Calculated properties

Experimentally, Cs3As (P63cm) has a volume of 46.77 Å³/atom (293 K, diffraction). Cs3As [P63cm] was studied in r²SCAN0, where its atomic volume equals 47.4 Å3/atom.